Simulation summary

PBEsol gives N5Ti6 (C2/m) a formation enthalpy of -1.85 eV per atom. r2SCANh gives Cu16Mo7O32Te (I222) a formation enthalpy of -1.26 eV per atom. LDA predicts that MgN2Zr (I4_1/amd) has a formation enthalpy of -1.70 eV per atom. r²SCAN gives Cu3Ge4Na2O12 (P-1) a formation enthalpy of -1.54 eV per atom. r2SCAN+U predicts that HfTiO4 (P2/c) has a formation enthalpy of -3.58 eV per atom. As measured, HfTiO4 (orthorhombic alpha-PbO2 type, disordered, Pbcn) has a formation enthalpy of -2034 kJ/mol (powder, 298 K, oxide-melt solution calorimetry with tabulated oxide enthalpies). r2SCAN+rVV10 gives Al8Cu4Ho (I4/mmm) a formation enthalpy of -0.34 eV per atom. r2SCAN+rVV10 gives Ba6YO7 (R-3) a formation enthalpy of -2.92 eV per atom. r2SCANh predicts that C27Si26Ti (F-43m) has a formation enthalpy of -0.30 eV per atom. LDA gives AlHf2N MAX phase a formation enthalpy of -1.28 eV per atom. r2SCAN+rVV10 predicts that Li5Mg (Amm2) has a formation enthalpy of -0.01 eV per atom. r²SCAN predicts that Ni4P4Ta5 (I4/m) has a formation enthalpy of -0.84 eV per atom. r²SCAN predicts that GeMn2 (Pnma) has a formation enthalpy of -0.17 eV per atom.